Computed values

## cubic antiperovskite Ca3GeO (Pm-3m)
DFT (PBEsol) results
remark: without LO-TO splitting
highest phonon wavenumber at q = 0 (without LO–TO splitting): 346 cm^-1

## lonsdaleite (C)
DFT (PBEsol) results
remark: without LO-TO splitting
highest phonon wavenumber at q = 0 (without LO–TO splitting): 1312 cm^-1
measured: C (diamond, Fd-3m): highest zone-centre phonon 1331 cm⁻¹ (Raman)

## In5Al3P4As4 (Cm)
SevenNet-l3i5+D3(BJ) (machine-learned potential) results
remark: without LO-TO splitting
highest phonon wavenumber at q = 0 (without LO–TO splitting): 401 cm^-1

## rutile SnO2 (P42/mnm), -3% uniaxial strain along [001], other dimensions held
rigid-ion Morse (force field) results
remark: without LO-TO splitting
highest phonon wavenumber at q = 0 (without LO–TO splitting): 889 cm^-1
measured: unstrained SnO2 (rutile, P42/mnm): highest zone-centre phonon 777 cm⁻¹ (single crystal, B2g mode)

## ZnAgMg2 (Fm-3m)
rev-vdW-DF2 results
remark: doubtful; without LO-TO splitting
highest phonon wavenumber at q = 0 (without LO–TO splitting): 277 cm^-1

## ordered PbHf0.5Ti0.5O3 (P4/mmm)
SevenNet-l3i5 (machine-learned potential) results
remark: without LO-TO splitting
highest phonon wavenumber at q = 0 (without LO–TO splitting): 770 cm^-1

## TiRuO4 (Cmmm)
PET-OMat-S (machine-learned potential) results
remark: without LO-TO splitting
highest phonon wavenumber at q = 0 (without LO–TO splitting): 707 cm^-1

## In4PAs3 (P3m1)
DFT-LDA results
remark: without LO-TO splitting
highest phonon wavenumber at q = 0 (without LO–TO splitting): 316 cm^-1

## wurtzite BP
DFT (PBE) results
remark: without LO-TO splitting
highest phonon wavenumber at q = 0 (without LO–TO splitting): 804 cm^-1
measured: BP (zinc blende, F-43m): highest zone-centre phonon 794 cm⁻¹ (300 K, Raman scattering)

## ordered W0.5Mo0.5SSe (P3m1), +1.2% biaxial strain in the (0001) plane
SevenNet-l3i5+D3(BJ) (machine-learned potential) results
remark: without LO-TO splitting
highest phonon wavenumber at q = 0 (without LO–TO splitting): 417 cm^-1

## Sr2KAsBr2 (P-6m2)
DFT (PBEsol) results
remark: without LO-TO splitting
highest phonon wavenumber at q = 0 (without LO–TO splitting): 187 cm^-1

## ZrSiSe4 (Cmmm)
DFT-LDA results
remark: without LO-TO splitting
highest phonon wavenumber at q = 0 (without LO–TO splitting): 377 cm^-1